Computed values

When ScN (Fm-3m) is measured, the density is 4.21 g/cm³ (cubic, theoretical density) and a = 4.505 Å (NaCl type). When cubic scandium mononitride is calculated with GGA-PBEsol, the D_calc is 4.396 g/cm³, the mean distance to the closest neighbouring atom is 2.233 Å, the lattice parameter along the a axis is 4.466 Å and the average nearest-neighbor distance at the 6-coordinate N site is 2.233 Å. We ran PET-MAD-S 1.6 (machine-learned potential) on V2CoNiSi8 (R3m) (+1% biaxial strain in the (0001) plane) and found that its energy relative to the unstrained structure is 2.347 meV per atom and its average in-plane stress (σ_xx + σ_yy)/2 (tensile > 0) is 2.596 GPa. When tetragonal Co2YSi2 (#139) is calculated with r²SCAN, the DOS near E_F (about ±0.2 eV) is 0.446 states/eV per atom. Measurements on ScNbO4 (P2/c) find an optical gap of 4.8 eV (from a fit with excitons, not a Tauc plot, at room temperature, by diffuse reflectance, on a powder). We ran GGA-PBEsol on orthorhombic scandium niobate (#65) and found that its theoretical direct gap E_g,dir is 2.195 eV. When rhombohedral GaInSc2O6 (#146) is calculated with GGA-PBE, the lattice parameter along the a axis is 5.330 Å, the lattice parameter c is 14.38 Å, the D_calc is 5.216 g/cm³ and the mean distance to the closest neighbouring atom is 2.038 Å. We ran GGA-PBE on NaAu2 (Fd-3m) and found that its DOS near E_F (about ±0.2 eV) is 0.227 states/eV per atom. When monoclinic Ga2NAs (#12) is calculated with GGA-PBEsol, the volume is 16.7 A^3/atom. We ran HSE on trigonal ReMo2NbS8 (#156) (biaxial ε_∥ = -1.5%, (0001) plane) (remark: doubtful: the k-mesh, or the interpolation on it, may be too coarse) and found that its magnetic moment per atom is 0.12 Bohr magnetons per atom. When D022 TaAl3 (I4/mmm) is calculated with SCAN, the DOS near E_F (about ±0.2 eV) is 0.126 states/eV per atom. When W3Re (P2/m) (+1% biaxial strain in the (001) plane) is calculated with PET-MAD-S 1.6 (machine-learned potential), the volume is 15.8 A^3/atom. As measured, unstrained GaAs (F-43m) has a volume of 22.59 Å³/atom (diffraction). We ran GFN1-xTB (tight binding) on SC16 gallium(III) arsenide (biaxial ε_∥ = +1.5%, (111) plane) and found that its volume is 22.5 A^3/atom. We ran GGA-PBEsol on Na4SrCS (P-6m2) and found that its lattice parameter along the a axis is 4.707 Å, its lattice parameter c is 8.477 Å, its D_calc is 2.283 g/cm³ and its mean distance to the closest neighbouring atom is 2.703 Å. When hexagonal ReZrSi (#189) is calculated with GGA-PBE, the DOS near E_F (about ±0.2 eV) is 0.267 states/eV per atom. When orthorhombic CoSr3C7 (#63) is calculated with GGA-PBE, the volume is 15.2 A^3/atom. We ran MACE-MPA-0 (machine-learned potential) on monoclinic Ti3Hf5N8 (#12) (sheared by +5.4% between the [010] and [001] axes) and found that its energy relative to the unstrained structure is 12.96 meV per atom and its τ is 7.076 GPa. We ran LDA on trigonal Nb2S2SeTe (#156) and found that its DOS near E_F (about ±0.2 eV) is 1.045 states/eV per atom. We ran RPBE on a sheet of MnBi2Te4 and found that its electron affinity χ is 4.05 eV. When LiCuS (F-43m) is calculated with PBEsol+D3(BJ), the min. optical phonon freq. at Γ (imag. as negative) is 210.3 cm⁻¹. When monoclinic TaSbO5 (#10) (biaxial ε_∥ = +2.4%, (001) plane) is calculated with GGA-PBE, the maximum distance from O to its first-shell neighbors is 2.229 Å and the strain perpendicular to the (001) plane is -1.983 %. When monoclinic ScLuSi2O7 (#5) is calculated with vdW-DF-cx, the directional harmonic mean hole mass ⟨1/m_h*⟩⁻¹ is 2.696 m_e. We ran GGA-PBE on hexagonal titanium arsenide (#194) (initial space group P63/mmc) and found that its bulk elastic modulus is 119 GPa. Experimentally, unstrained YNbO4 (C2/c) has a band gap of 4.4 eV (transmittance). We ran GW (G0W0@PBE) on monoclinic yttrium niobate (#4) ((100) in-plane biaxial strain of -2.4%, no out-of-plane cell relaxation) and found that its theoretical direct gap E_g,dir is 3.853 eV. When orthorhombic W4Ti3 (#69) (uniaxial [001] strain of -0.8%) is calculated with GGA-PBE, the theoretical bandgap is 0.00 eV. We ran revPBE on FeO (I-4m2) (at 4.5 GPa) and found that its theoretical bandgap is 0.00 eV. When ScYAl2O6 (P-3m1) (at 2.5 GPa) is calculated with LDA, the directional harmonic mean hole mass ⟨1/m_h*⟩⁻¹ is 1.099 m_e. We ran GGA-PBEsol on Cu3Au-type Pt3Mn (under 6 GPa) and found that its min. optical phonon freq. at Γ (imag. as negative) is 131.5 cm⁻¹. When SnC (P63mc) (+3% uniaxial strain along [1-100], other dimensions held) is calculated with GGA-PBEsol, the directional harmonic mean hole mass ⟨1/m_h*⟩⁻¹ is 0.181 m_e, the energy relative to the unstrained structure is 10.94 meV per atom and the uniaxial stress (+ tensile, − compressive) is 7.575 GPa. When monoclinic Cd3Zn2Mg3Se8 (#6) is calculated with GGA-PBE, the CBM effective mass is 0.11 m_e. We ran GGA-PBE on rhombohedral Ca2F3Cl (#160) (under 6 GPa) and found that its volume change is -9.521 %. We ran WC on trigonal Cu5Li3 (#156) (remark: doubtful: it includes the strain energy of another functional's geometry) and found that its heat of formation is 0.04 eV/atom. When monoclinic La2SrP2Cl2 (#9) (biaxial ε_∥ = -1%, (001) plane) is calculated with GGA-PBE, the theoretical bandgap is 1.16 eV. In experiments on Fe2TeO6 (P42/mnm), the ordered moment is 4.2 μB (tetragonal, for Fe, neutron diffraction). We ran PBE+U on trirutile iron tellurate and found that its maximum spin magnetic moment on a single atom is 4.300 μB.